rhombohedral BaCu2Al (space group #166)
functional: SevenNet-l3i5 (machine-learned potential)
volume: 23.6 Å³/atom

trigonal Mg6SSeTe4 (space group #156)
functional: SevenNet-l3i5+D3(BJ) (machine-learned potential)
volume: 29.7 Å³/atom

cubic ZrFe2Ge (space group #225)
functional: DFT (LDA)
volume: 12.7 Å³/atom

MoO3-II (space group #11)
functional: rev-vdW-DF2
volume: 12.8 Å³/atom
measured: MoO3 (Pnma): volume = 12.68 Å³/atom (diffraction)

trigonal La3YLu2O9 (space group #156), +1% uniaxial strain along [0001]
functional: DFT-PBEsol
volume: 14.4 Å³/atom

monoclinic ordered CdGeSb1.5P0.5 (space group #5)
functional: DFT (r2SCAN)
volume: 29.0 Å³/atom

Au2CuIn4 (space group R-3m)
functional: DFT-PBEsol
volume: 21.4 Å³/atom

monoclinic C28H16N2 (space group #15)
functional: vdW-DF3-opt2
remark: doubtful: the cell isn't fully relaxed
volume: 9.7 Å³/atom
measured: volume = 10.38 Å³/atom (190 K, diffraction)

Ba2SrHf3O9 (space group P4/mmm), at 4.5 GPa
functional: DFT (r2SCAN)
volume: 13.9 Å³/atom

trigonal Cd2HgTe3 (space group #156)
functional: DFT-PBEsol
volume: 34.4 Å³/atom

CdBH5 (space group C2/c)
functional: DFT (r2SCAN)
volume: 10.1 Å³/atom

rhombohedral BaAuCu2 (space group #166)
functional: hybrid DFT (HSE06)
volume: 23.8 Å³/atom